[DFT (PBE)] LaRhP (#194): mean atomic volume = 20.8 A^3/atom
[r2SCAN meta-GGA] ordered Cs0.5Rb0.5F (#59): mean atomic volume = 24.4 A^3/atom
[r2SCAN meta-GGA] CsCl-type VTc: mean atomic volume = 13.6 A^3/atom [lab value: volume = 13.84 Å³/atom (diffraction)]
[r2SCAN meta-GGA] Ir3Pt2Be3 (P4/mmm): mean atomic volume = 11.9 A^3/atom
[r2SCAN+rVV10] ThBiPo (#129): mean atomic volume = 32.5 A^3/atom
[r2SCAN meta-GGA] Ag3CuS2 (Pmmn): mean atomic volume = 20.2 A^3/atom [lab value: Ag3CuS2 (I41/amd): volume = 18.41 Å³/atom (diffraction)]
[r2SCAN+U] LiMoO2 (#166): mean atomic volume = 10.1 A^3/atom
[r2SCAN meta-GGA] Na3Sb(AsF6)2F6 (#147): mean atomic volume = 14.1 A^3/atom